With r2SCAN+rVV10, we obtain for rhombohedral CoCs₂F₆Na in R3̄m, rhombohedral (+0.5% (0001) biaxial strain) a maximum local spin moment of 3.117 μ_B, an E_strain of 0.203 meV atom⁻¹ and a direction-averaged in-plane stress σ_ip (positive for tension) of 0.381 GPa.
With HSE06@PBE, we obtain for MoSTe in P63mc a computed minimum direct band gap of 1.858 eV.
Calculations on hexagonal C₂SiTi₃ in P6₃/mmc, hexagonal (+0.8% (0001) biaxial strain) with MACE-MPA-0 (machine-learned potential) yield an E_strain of 2.185 meV atom⁻¹ and a direction-averaged in-plane stress σ_ip (positive for tension) of 3.579 GPa.
Calculations on rock-salt PbTe (under uniaxial strain of +1% in the [001] direction) with revPBE yield a V/N of 36.5 A^3/atom. Experiment gives unstrained PbTe (Fm-3m) a volume of 33.36 Å³/atom (120 K, diffraction).
Calculations on HT-CoLiO₂ with AM05 yield a computed energy gap of 1.06 eV.
Calculations on cubic ordered Zn₀.₂₅Cd₀.₇₅Se in P4̄3m, cubic with PET-OMat-S (machine-learned potential) yield a bulk modulus of 46 GPa.
Calculations on tetragonal Co₁₂Nb₃W in P4/mmm, tetragonal with PBE yield a V/N of 11.9 A^3/atom.
Calculations on MgZnO2 in R-3m (-0.75% biaxial strain in the (0001) plane) with PBEsol yield a computed minimum direct band gap of 2.570 eV. In experiments on MgZnO2 (alloy, P63mc), the band gap is 4.5 eV (film).
Calculations on HfTa2C3 in I4/mmm with PBE (remark: without LO-TO splitting) yield a highest phonon wavenumber at q = 0 (without LO–TO splitting) of 638 cm-1.
Calculations on rhombohedral Cl₆NiTi in R3, rhombohedral (+3% biaxial strain in (0001), no Poisson relaxation) with rev-vdW-DF2 yield a mean NN distance of 2.366 Å, a shortest Ti–X distance (X in the first shell) of 2.361 Å and a longest Ti–X distance (X = first-shell neighbor) of 2.363 Å.
Calculations on tetragonal Ba₂O₆PbSn in P4/mmm, tetragonal with r2SCAN (remark: doubtful) yield a density of states within about 0.2 eV of the Fermi energy of 0.026 states/eV per atom.
With CHGNet 0.3.0 (machine-learned potential), we obtain for monoclinic Ir₂NiPdSi₄ in Pm, monoclinic (sheared by +4.5% between the [100] and [010] axes) an E_strain of 0.515 meV atom⁻¹ and a τ_shear of 0.611 GPa.
With PBE, we obtain for TlBiI4 in Cmmm an electron effective mass of 0.30 mₑ.
With PBEsol, we obtain for Cs3ZnCl5 in I4/mcm (+3% uniaxial strain along [110]) (remark: doubtful) an orientationally averaged effective hole mass (harmonic average) of 2.181 mₑ.
Calculations on trigonal ordered Hg₀.₅Zn₀.₅Se in P3m1, trigonal (P3m1 ordered phase, 25% dissimilar pairs) with PBE yield a V/N of 27.1 A^3/atom.
With PBEsol, we obtain for monoclinic HfN₃Nb₂ in C2/m, monoclinic a ΔH_f of -1.42 eV/atom.
Calculations on YS in Fm-3m (on the lattice of LaS) with r2SCAN+rVV10 yield a density of states within about 0.2 eV of the Fermi energy of 0.550 states/eV per atom and a mean magnitude of the group velocity on the Fermi surface of 7.527 10⁵ m/s.
Calculations on orthorhombic Br₂Pb in Cmce, orthorhombic (-0.5% (001) biaxial strain) with LDA yield a V/N of 32.9 A^3/atom. Experimentally, unstrained Br2Pb (Pnma) has a volume of 30.32 Å³/atom (diffraction).
With PET-MAD-S 1.6+D3(BJ) (machine-learned potential), we obtain for cristobalite-type AsBO₄ (+3% (110) biaxial strain) a V/N of 11.7 A^3/atom. Experimentally, unstrained AsBO4 (I-4) has a volume of 11.26 Å³/atom (diffraction).
With PBEsol, we obtain for monoclinic As₂GaLiO₇ in C2, monoclinic a V/N of 11.4 A^3/atom.
Calculations on a 2D sheet of SnTe with HSE06 yield a conduction band minimum below the vacuum level of 3.24 eV.
Calculations on monoclinic HfMoO₅ in Pm, monoclinic (-1.5% (001) biaxial strain) with PBEsol yield an a-axis lattice constant of 3.853 Å, a unit cell dimension b of 3.706 Å, a unit cell dimension c of 6.499 Å, a mass density of 6.402 g/cm³, a mean NN distance of 1.874 Å and a shortest O–X distance (X in the first shell) of 1.760 Å.
With PBEsol, we obtain for tetragonal Fe₉NiPt₂ in P4/mmm, tetragonal (remark: doubtful: it includes the strain energy of another functional's geometry) a ΔH_f of 0.01 eV/atom.
Calculations on Al3Ga3WO12 in R3 with PET-OMat-S+D3(BJ) (machine-learned potential) yield a V/N of 9.7 A^3/atom.
Calculations on Ta2NbC3 in P-62m with PET-OMat-S (machine-learned potential) yield a bulk modulus of 262 GPa.
With PBE, we obtain for monoclinic ordered Hf₀.₄Ti₀.₆N in C2/m, monoclinic (under uniaxial strain of +0.75% in the [001] direction) a computed energy gap of 0.00 eV.
Calculations on wurtzite ZnS in P63mc (started as wurtzite) with PBEsol yield a ΔH_f of -0.82 eV/atom. Measurements on ZnS (zinc blende, F-43m) find a formation enthalpy of -49.2 kcal/mol (298 K).
With PBEsol, we obtain for wurtzite GaN in P63mc (+0.5% biaxial strain in the (0001) plane) a V/N of 11.4 A^3/atom. Experimentally, unstrained GaN (P63mc) has a volume of 11.52 Å³/atom (diffraction).
With MACE-MPA-0 (machine-learned potential), we obtain for trigonal AlN₂Nb in P3̄m1, trigonal (+2.4% biaxial strain in (0001), no Poisson relaxation) an E_strain of 21.95 meV atom⁻¹ and a direction-averaged in-plane stress σ_ip (positive for tension) of 13.86 GPa.
Calculations on trigonal ordered Al₀.₅Ga₀.₅N in P3m1, trigonal with PBE yield a V/N of 11.2 A^3/atom.
With LDA, we obtain for MgTa2O6 in P-421m (remark: doubtful: it includes the strain energy of another functional's geometry) a ΔH_f of -3.29 eV/atom.
Calculations on KFeVF6 in Imma with PBE+U yield a V/N of 16.4 A^3/atom.